Calculated properties

Experiment gives GaInP2 (alloy, F-43m) an electron mass of 0.092 m_e (film, optically detected cyclotron resonance).
Q: What does GLLB-SC give for trigonal GaInP₂ in P3m1, trigonal ((0001) in-plane biaxial strain of +3%)?
A: The electron effective mass is 0.18 electron masses.

Task: estimate the rVV10 result for SiSe2 in P-3m1 (+2.25% biaxial strain in the (0001) plane) (remark: doubtful: the gap is so narrow that the bands may be inverted).
Answer: electron effective mass 0.29 electron masses